| formula | space group | experimental value | functional | remark | result |
|---|---|---|---|---|---|
| ordered Hg0.2Cd0.8Te | R3m, No. 160 | Hg0.2Cd0.8Te (alloy, F-43m): band gap = 1.05 eV (300 K, optical transmission) | HSE06 | - | calculated least direct gap 1.03 eV; calculated band gap with spin-orbit coupling 0.73 eV |
| Hg2CdTe3 | Cc, No. 9 | - | HSE06 | - | calculated least direct gap 0.48 eV; calculated band gap with spin-orbit coupling 0.17 eV |
| Cu3VTe4 (copper vanadium telluride) | P-43m, No. 215 | - | r2SCANh | - | calculated least direct gap 1.44 eV; calculated band gap with spin-orbit coupling 1.15 eV; density 6.03 g/cm³; energy above competing phases 11 meV/atom |
| TbCrTeO6 | P-31c | - | HSE06 | 4f levels left out | calculated least direct gap 4.64 eV; calculated band gap with spin-orbit coupling 4.46 eV |
| Sr3As4 | Fdd2 | - | HSE06 | - | calculated least direct gap 1.40 eV |
| Y5Re2O12 | C2/m, No. 12 | - | r²SCAN | - | calculated least direct gap 0.28 eV; calculated band gap with spin-orbit coupling 0.17 eV |
| Ti6O11(OH)2 (hydrogen hexatitanate) | C2/m, No. 12 | - | HSE06 | - | calculated least direct gap 4.64 eV |
| TaMoO5 | C2/c, No. 15 | - | r2SCAN+U+rVV10 | - | calculated least direct gap 1.62 eV |
| RbSr(CO3)F | P-6m2, No. 187 | - | HSE06 | - | calculated least direct gap 5.96 eV; calculated band gap with spin-orbit coupling 5.96 eV |
| FeCrTeO6 | P4_2nm, No. 102 | - | HSE06 | - | calculated least direct gap 2.81 eV; calculated band gap with spin-orbit coupling 2.81 eV |
| CaZnSi2P4 | I-4, No. 82 | - | HSE06 | - | calculated least direct gap 1.84 eV; density 2.78 g/cm³; energy above competing phases 144 meV/atom |
| La4Ga2O9 | P2_1/c, No. 14 | - | HSE06 | - | calculated least direct gap 5.37 eV; calculated band gap with spin-orbit coupling 5.36 eV; density 5.70 g/cm³; energy above competing phases -20 meV/atom |
| Ba2ZnN2 | I4/mmm | - | HSE06 | - | calculated least direct gap 1.39 eV; density 5.43 g/cm³; energy above competing phases -14 meV/atom |
| c-titanium disulfide | - | - | HSE06 | - | calculated least direct gap 0.25 eV |
| Ag2CdSiTe4 | I-42m, No. 121 | - | HSE06 | - | calculated least direct gap 1.10 eV; calculated band gap with spin-orbit coupling 0.87 eV |
| BiTeO4 | Cc, No. 9 | - | HSE06 | - | calculated least direct gap 3.97 eV; calculated band gap with spin-orbit coupling 3.67 eV |
| Sr3LaNb3O12 | R3, No. 146 | - | HSE06 | - | calculated least direct gap 4.96 eV; calculated band gap with spin-orbit coupling 4.81 eV; density 5.73 g/cm³; energy above competing phases 8 meV/atom |
| Ba6Mg7F26 | Immm, No. 71 | - | HSE06 | - | calculated least direct gap 9.32 eV |
| RbCaAs | P4/nmm, No. 129 | - | HSE06 | - | calculated least direct gap 2.22 eV; calculated band gap with spin-orbit coupling 2.01 eV |
| HfSnO4 | Cmmm, No. 65 | - | HSE06 | - | calculated least direct gap 4.12 eV |
| Co2Te3O8 | C2/c | - | HSE06 | - | calculated least direct gap 3.91 eV |
| BaIn2Sb4 | Pnma, No. 62 | band gap = 0.1 eV (approximate) | HSE06 | - | calculated least direct gap 0.64 eV |
| Ag2HgSnTe2S2 | C2, No. 5 | - | HSE06 | - | calculated least direct gap 0.75 eV; calculated band gap with spin-orbit coupling 0.63 eV |
| ZnIn2GeN4 | Pmn2_1, No. 31 | - | HSE06 | - | calculated least direct gap 1.70 eV; calculated band gap with spin-orbit coupling 1.70 eV |
| Ga2TeSe2 | Cc, No. 9 | - | HSE06 | - | calculated least direct gap 1.31 eV; calculated band gap with spin-orbit coupling 1.25 eV |
| K3I2Br | P-3m1, No. 164 | - | HSE06 | - | calculated least direct gap 4.94 eV; calculated band gap with spin-orbit coupling 4.60 eV |
| rock-salt magnesium oxide | - | band gap = 7.5 eV (cubic), density = 3.58 g/cm³ (Irtran 5) | HSE06+D3 | - | calculated least direct gap 6.96 eV; density 3.74 g/cm³ |
| melilite-type Ca2BeSi2O7 | - | - | HSE06 | - | calculated least direct gap 7.21 eV |
| Al2SnO5 | C2/c, No. 15 | - | HSE06 | - | calculated least direct gap 5.27 eV; calculated band gap with spin-orbit coupling 5.23 eV |
| ordered In0.5Al0.5N | Pna2_1, No. 33 | In0.5Al0.5N (alloy, wurtzite, P63mc): optical gap = 2.56 eV (film, sputtered on sapphire, degenerate n-type 10^20-10^21 cm-3, Burstein-Moss shifted) | HSE06 | - | calculated least direct gap 2.79 eV; calculated band gap with spin-orbit coupling 2.78 eV |
| ordered ZnSnAs0.5P1.5 | C2, No. 5 | - | HSE06 | - | calculated least direct gap 1.40 eV |
| SrZrN2 | R-3m, No. 166 | - | r²SCAN | - | calculated least direct gap 1.13 eV |